{"formula": "WCrO6", "sg": "P4212, tetragonal", "xc": "PET-MAD-S 1.6 (machine-learned potential)", "cell volume per atom [A^3/atom]": 13}
{"formula": "zinc-blende GaSb", "sg": "F-43m", "case": "+2% uniaxial strain along [111]", "xc": "PBEsol", "cell volume per atom [A^3/atom]": 29}
{"formula": "Fe4Ni3", "sg": "Immm, orthorhombic", "case": "-3.6% isotropic strain within the (001) plane", "xc": "SevenNet-l3i5 (machine-learned potential)", "cell volume per atom [A^3/atom]": 11}
{"formula": "trigonal Te", "sg": "P3221", "case": "+1.6% biaxial strain in the (0001) plane", "xc": "r2SCAN+D3(BJ)", "cell volume per atom [A^3/atom]": 35, "observed": "unstrained Te (P3221): volume 33.77 Å³/atom (diffraction)"}
{"formula": "Sn3Si", "sg": "P3m1, trigonal", "xc": "GFN1-xTB (tight binding)", "cell volume per atom [A^3/atom]": 31}
{"formula": "Pt2GeSi", "sg": "Pmc21", "xc": "PBE", "cell volume per atom [A^3/atom]": 16}
{"formula": "GeSi3", "sg": "P3m1, trigonal", "case": "1.5 GPa", "xc": "PET-MAD-S 1.6 (machine-learned potential)", "cell volume per atom [A^3/atom]": 20}
{"formula": "zinc-blende PbS", "xc": "LDA", "cell volume per atom [A^3/atom]": 34, "observed": "PbS (Fm-3m): volume 25.91 Å³/atom (150 K, diffraction)"}
{"formula": "GeSiO4", "sg": "Fmmm, orthorhombic", "xc": "rigid-ion Morse (force field)", "cell volume per atom [A^3/atom]": 20}
{"formula": "FePtPdNi", "sg": "Pmmm, orthorhombic", "xc": "PET-OMat-S (machine-learned potential)", "cell volume per atom [A^3/atom]": 14}
{"formula": "Sc2TaNbN4", "sg": "P3m1", "case": "at 10 GPa", "xc": "PBE", "cell volume per atom [A^3/atom]": 11}
{"formula": "Re2FeCu", "sg": "Pmm2, orthorhombic", "case": "[001] axis strained uniaxially by -3.6%", "xc": "MACE-MPA-0 (machine-learned potential)", "cell volume per atom [A^3/atom]": 13}
{"formula": "In3AuSn", "sg": "Cm", "xc": "PBEsol", "cell volume per atom [A^3/atom]": 24}
{"formula": "Ta2WMoS8", "sg": "Pmm2, orthorhombic", "xc": "PBE+D3(BJ)", "cell volume per atom [A^3/atom]": 18}
{"formula": "PbGe3Se4", "sg": "Cm, monoclinic", "case": "-2% isotropic strain within the (010) plane", "xc": "PBEsol", "cell volume per atom [A^3/atom]": 23}
{"formula": "TiN", "case": "[001] axis strained uniaxially by -3%", "xc": "PET-OMAD-S (machine-learned potential)", "cell volume per atom [A^3/atom]": 9, "observed": "unstrained TiN (Fm-3m): volume 9.51 Å³/atom (diffraction)"}
{"formula": "YGaO3", "sg": "R3c, rhombohedral", "xc": "PBE", "cell volume per atom [A^3/atom]": 12}
{"formula": "ZrTiS4", "sg": "P-3m1, trigonal", "case": "+3% isotropic strain within the (0001) plane", "xc": "LDA", "cell volume per atom [A^3/atom]": 20}
{"formula": "Sr2NbTiO6", "sg": "P4/mmm", "case": "at 12 GPa", "xc": "PBEsol", "cell volume per atom [A^3/atom]": 12}
{"formula": "rhombohedral NaNbO3", "sg": "R3c, rhombohedral", "case": "[0001] axis strained uniaxially by -0.75%", "xc": "SevenNet-0 (machine-learned potential)", "cell volume per atom [A^3/atom]": 13, "observed": "unstrained NaNbO3 (R3c): volume 11.93 Å³/atom (84 K, diffraction)"}
{"formula": "1T-TaS2", "xc": "LDA", "cell volume per atom [A^3/atom]": 18, "observed": "TaS2 (Fmm2): volume 35.06 Å³/atom (diffraction)"}
{"formula": "PdNiSi2", "sg": "Pmn21", "xc": "PBEsol", "cell volume per atom [A^3/atom]": 13}
{"formula": "L12 Pt3Ga", "xc": "PBE", "cell volume per atom [A^3/atom]": 15, "observed": "Pt3Ga (P4/mbm): volume 14.76 Å³/atom (diffraction)"}
{"formula": "In3GaP4", "sg": "Pmmm, orthorhombic", "xc": "PBEsol", "cell volume per atom [A^3/atom]": 20}
{"formula": "L10 NiCu", "case": "[110] axis strained uniaxially by +1%", "xc": "optB88-vdW", "cell volume per atom [A^3/atom]": 11}
{"formula": "Ni2MgSn", "sg": "Fm-3m", "xc": "WC", "cell volume per atom [A^3/atom]": 14, "observed": "volume 14.17 Å³/atom (diffraction)"}
{"formula": "NaInBr4", "sg": "P3m1, trigonal", "xc": "r2SCAN+D4", "cell volume per atom [A^3/atom]": 28, "observed": "NaInBr4 (P212121): volume 32.80 Å³/atom (diffraction)"}
{"formula": "ZrMnSi2", "sg": "Pmn21, orthorhombic", "xc": "PBEsol", "cell volume per atom [A^3/atom]": 14, "observed": "ZrMnSi2 (Immm): volume 14.72 Å³/atom (diffraction)"}
{"formula": "PbZrO2Se", "sg": "P4/mmm", "xc": "PBEsol", "cell volume per atom [A^3/atom]": 19}
{"formula": "Mo2CoCu", "sg": "Pmm2, orthorhombic", "case": "8 GPa", "xc": "SevenNet-0 (machine-learned potential)", "cell volume per atom [A^3/atom]": 13}
{"formula": "monoclinic Ni3Se4", "case": "+3% isotropic strain within the (010) plane", "xc": "BLYP", "cell volume per atom [A^3/atom]": 19, "observed": "unstrained Ni3Se4 (C2/m): volume 16.79 Å³/atom (diffraction)"}
{"formula": "W2MoN3", "sg": "R32, rhombohedral", "case": "R32 site ordering, fraction of unlike pairs = 42%", "xc": "MACE-MPA-0 (machine-learned potential)", "cell volume per atom [A^3/atom]": 10}